Q: What does PBEsol give for Mo2NbCN2 (Pm) (-1.2% biaxial strain in the (001) plane)?
A: The volume per atom is 10.8 A^3/atom.

Q: What does MACE-MPA-0 (machine-learned potential) give for calcium hexaboride (CaB6) (Pm-3m)?
A: The volume per atom is 10.1 A^3/atom.
In experiments on it, the volume is 10.17 Å³/atom (diffraction).

Q: What does PBE+D3(BJ) give for 3R-NbS2 (R3m)?
A: The volume per atom is 18.5 A^3/atom.

Task: estimate the PBE result for YGa2N3 (P3m1).
Answer: volume per atom 13.9 A^3/atom

Q: What does PET-OMat-S (machine-learned potential) give for Zr2VRu3Si3 (Amm2) (-4.5% strain applied along the [100] axis)?
A: The volume per atom is 15.1 A^3/atom.

Q: What does PBEsol give for γ-TiCu (+1% (100) biaxial strain)?
A: The volume per atom is 14.0 A^3/atom.
Experimentally, unstrained TiCu (P4/nmm) has a volume of 14.22 Å³/atom (diffraction).

Task: estimate the PBE result for ordered Zr0.2Ti0.8N (I4/m) (-1.2% strain applied along the [100] axis).
Answer: volume per atom 10.1 A^3/atom

Q: What does r2SCAN give for pyrite-type platinum diphosphide?
A: The volume per atom is 15.6 A^3/atom.
In the lab, it shows a volume of 15.40 Å³/atom (diffraction).

Q: What does PET-OMat-S (machine-learned potential) give for CoAg2Cu (Pmm2) (-1.5% (001) biaxial strain)?
A: The volume per atom is 14.6 A^3/atom.

Q: What does PET-OMat-S (machine-learned potential) give for VPdTe2S2 (P2/m)?
A: The volume per atom is 22.5 A^3/atom.

Task: estimate the PBE result for Hf2Zr2C3N (R-3m) (-1.2% (0001) biaxial strain).
Answer: volume per atom 12.5 A^3/atom

Q: What does MACE-MPA-0 (machine-learned potential) give for Nb2O5 (I4/mmm)?
A: The volume per atom is 19.4 A^3/atom.
When Nb2O5 (C2/c) is measured, the volume is 11.91 Å³/atom (diffraction).

Task: estimate the GFN1-xTB (tight binding) result for Ge5Si (P3m1).
Answer: volume per atom 23.9 A^3/atom

Task: estimate the CHGNet 0.3.0+D3(BJ) (machine-learned potential) result for Cd2Zn3S3Te2 (R3m) (+0.5% (11-20) biaxial strain).
Answer: volume per atom 25.0 A^3/atom

Q: What does PBEsol give for ordered Ni2Ge0.75Si0.25 (Pmm2)?
A: The volume per atom is 11.2 A^3/atom.

Task: estimate the PET-OMat-S (machine-learned potential) result for Ga5AlN6 (R3) (-2.4% (0001) biaxial strain).
Answer: volume per atom 11.1 A^3/atom